First-principles data

We ran M08-HX on Al1 Ga2 In1 P4 in R3m, no. 160 (at the lattice parameters of InGa2AlAs4) and found that its calculated band gap is 3.77 eV.

When C5 Ge1 Si6 in P31m, no. 157 is calculated with GGA-PBEsol, the volume is 11.7 Å³/atom.

We ran MACE-MPA-0 (machine-learned potential) on BaSrGe2O6 in Fm-3m (remark: without LO-TO splitting) and found that its top optical phonon is 658 cm-1.

When Pt2 Ta1 in Cmcm, no. 63 (under uniaxial strain of -0.75% in the [100] direction) is calculated with HSE, the density of states within about 0.2 eV of the Fermi level is 0.302 states/eV per atom, the energy relative to the unstrained cell is 4.326 meV/atom and the uniaxial stress, positive in tension is -3.166 GPa.

When Cd1 F1 H1 O1 in Pnma, no. 62 is calculated with vdW-DF-cx, the calculated band gap is 1.99 eV.

We ran BEEF-vdW on PtZn2Ge in P63/mmc and found that its energy of formation is -0.22 eV/atom.

We ran r2SCAN+rVV10 on C2 N2 Ni1 S1 Se1 in Cm, no. 8 (under uniaxial strain of +1.5% in the [010] direction) and found that its lowest optical phonon at the zone centre (negative if imaginary) is 113.4 cm⁻¹.

We ran r²SCAN on Si2 Ta1 Ti1 in Amm2, no. 38 and found that its energy of formation is -0.64 eV/atom.

When Ag1 F6 K1 Ti1 in P312, no. 149 is calculated with r²SCAN (remark: doubtful: two programs disagree under PBEsol), the lattice constant c is 5.112 Å.

We ran GGA-PBEsol on MnMoF6 in R-3 and found that its density of states within about 0.2 eV of the Fermi level is 0.847 states/eV per atom, its spin polarisation near the Fermi level is 100 %, its shear modulus (Hill average) is 18.21 GPa, its Young's modulus (Hill average) is 38.56 GPa, its elastic constant C11 is 33.34 GPa and its elastic constant C12 is -9.57 GPa.

When Ba1 Cl1 F1 in P4/nmm, no. 129 is calculated with QSGW, the calculated smallest direct gap is 9.063 eV.

We ran MS-B86bl on As3 Ba2 Fe2 Rh2 Sb1 in C2, no. 5 and found that its density of states within about 0.2 eV of the Fermi level is 0.492 states/eV per atom.

We ran G0W0+BSE on Ag2 F6 Hg1 Mg1 in R-3, no. 148 and found that its binding energy of the lowest direct exciton is 0.888 eV.

We ran r²SCAN on Na2 S2 Se2 Si1 Zn1 in C2, no. 5 and found that its static permittivity is 10.0.

When Hf1 Mg1 N4 Ti1 Zn1 in P2/m, no. 10 is calculated with r²SCAN, the calculated smallest direct gap is 1.229 eV.

We ran r²SCAN on In3AlAs2Sb2 in Fmm2 and found that its volume is 30.2 Å³/atom.

We ran TASK on I2 In1 Rb1 in C2/c, no. 15 and found that its hole mass (harmonic mean over directions) is 0.607 m_e.

When Se4 Sn2 Ta1 Te2 in C2/m, no. 12 is calculated with HSE, the density of states within about 0.4 eV of the Fermi level is 0.277 states/eV per atom.

When Hf1 O6 Sc1 Ta1 in P42nm, no. 102 (under uniaxial strain of +1.5% in the [100] direction) is calculated with GGA-PBEsol, the energy relative to the unstrained cell is 1.120 meV/atom and the uniaxial stress, positive in tension is 2.026 GPa.

When Al1 In2 N3 in P-3m1, no. 164 (biaxially strained by -2.4% in the (0001) plane, cell otherwise fixed) is calculated with PBEsol+D3, the calculated band gap is 1.39 eV.

When At1 Cl2 Li3 in Imm2, no. 44 is calculated with r2SCAN+SOC, the energy of formation is -1.70 eV/atom.

We ran rigid-ion Morse (force field) on TiGeO4 in Cmmm and found that its volume is 9.9 Å³/atom.

We ran GGA-PBEsol on Ga3 Hf1 Pt3 Zr2 in Amm2, no. 38 (remark: without LO-TO splitting) and found that its top optical phonon is 222 cm-1.

When Pd2 Si4 Ti1 V1 in P4/mmm, no. 123 is calculated with HSE, the energy of formation is -0.47 eV/atom.

When scheelite SrWO4 in I41/a (+1.6% uniaxial strain along [110]) is calculated with r²SCAN, the lowest optical phonon at the zone centre (negative if imaginary) is 76.51 cm⁻¹, the mean electronic relative permittivity is 3.332 and the long-wavelength refractive index (mean over directions) is 1.825. Measurements on unstrained SrWO4 (scheelite, I41/a) find a refractive index of 1.8807 (single crystal, at 632.8 nm, along c, minimum deviation prism).

When Cd4 S5 Zn1 in I-4m2, no. 119 is calculated with optB88-vdW, the volume is 24.6 Å³/atom.

We ran HSE on C4 Hf3 Zr1 in Pmmm, no. 47 (at the lattice parameters of ZrNb3C4) and found that its calculated band gap is 0.00 eV.

We ran EV93 on BaZnO2 (barium zincate) in P3121, no. 152 (uniaxial strain ∥ [0001]: -3.6%, transverse dimensions constant) and found that its calculated smallest direct gap is 3.101 eV.

We ran MS1 on Mg2SiO4 (magnesium orthosilicate) in Cmc21, no. 36 (at p = 20 GPa) and found that its volume is 8.0 Å³/atom. As measured, Mg2SiO4 (Pnma) at ambient pressure has a volume of 10.31 Å³/atom (77 K, diffraction).

We ran PBEsol+D3(BJ) on BeSe in P63/mmc (remark: doubtful: it includes the strain energy of another functional's geometry) and found that its energy relative to the zinc blende structure is 339.1 meV/atom.

We ran Stillinger-Weber (force field) on zincblende gallium(III) nitride in F-43m, no. 216 (under uniaxial strain of +2.25% in the [111] direction) and found that its volume is 11.6 Å³/atom. In experiments on unstrained GaN (P63mc), the volume is 11.52 Å³/atom (diffraction).

When S7 Se3 Sn3 Ti2 in P3m1, no. 156 is calculated with rVV10, the bulk modulus is 37 GPa.